Simulation summary

Crystal	Space group	Functional	Atomic volume [Å³/atom]	observed
GdNaRb2Cl6	Fm-3m, no. 225	r²SCAN+rVV10	29.8	-
CoAgF6	P-1, no. 2	r²SCAN+rVV10	12.5	-
Fe5Rb4O10	I-4, no. 82	r²SCAN+U	17.2	-
VWRe2B4	Pmm2	r2SCAN meta-GGA	9.8	-
RuTi4	I4/m, no. 87	r2SCAN meta-GGA	16.0	-
CuCaP	F-43m, no. 216	r2SCAN meta-GGA	20.0	-
beta2-ThNa2F6	-	r²SCAN0	12.9	-
vanadium(IV) fluoride	Cmme, no. 67	r²SCAN+U+rVV10	17.0	VF4 (P21/c): volume = 12.83 Å³/atom (diffraction)